Calculated properties

Compound  Symmetry  System  Functional  Remark  Atomic volume [Å3/atom]  measured
Ag3Au3InSn  P-6m2  SL with (m, n) = (3, 3)  r2SCAN  -  18.7  -
CuAu-ordered Ga2PAs  -  -  GFN1-xTB (tight binding)  -  23.2  -
NaLiMgGeO4  C2/m  SL with (m, n) = (2, 2)  SevenNet-0 (machine-learned potential)  -  10.1  -
TiPdCdZn  Pmm2  -  PET-MAD-S 1.6 (machine-learned potential)  -  16.4  -
alpha-tungsten(VI) oxide  P4/nmm  -  PBEsol  -  13.9  volume = 13.83 Å³/atom (diffraction)
HfZrSeTe3  P3m1  SL with (m, n) = (1, 1)  PBE+D3(BJ)  -  27.4  -
TaMoN2  P-6m2  -  PBEsol  -  10.3  -
BaSrZrSnO6  Pmmm  SL with (m, n) = (1, 1)  PBE  -  14.6  -
GaSbAl2N2As2  P3m1  1 + 1 superlattice  MACE-MPA-0 (machine-learned potential)  -  18.7  -
Ir2Pd3  Immm  -  MACE-MPA-0 (machine-learned potential)  -  14.8  -
CuAgAl2Se4  I-4  SL with (m, n) = (1, 1)  PBE  -  23.7  -
CdHgSe2  P3m1  SL with (m, n) = (4, 4)  optB88-vdW  -  29.4  -
Pb2TeSe  P4/nmm  -  SevenNet-l3i5 (machine-learned potential)  -  32.8  -
Li2Mg2BiAs  P4mm  SL with (m, n) = (1, 1)  PBEsol  -  20.0  -
chalcopyrite CdGeAs2  I-42d  -  MACE-MPA-0 (machine-learned potential)  -  26.3  -
Co2Ni2Si3Ge  P1  SL with (m, n) = (2, 2)  SevenNet-l3i5 (machine-learned potential)  doubtful: it relaxed to a cell whose proportions differ from the given one's by over 8%  12.4  -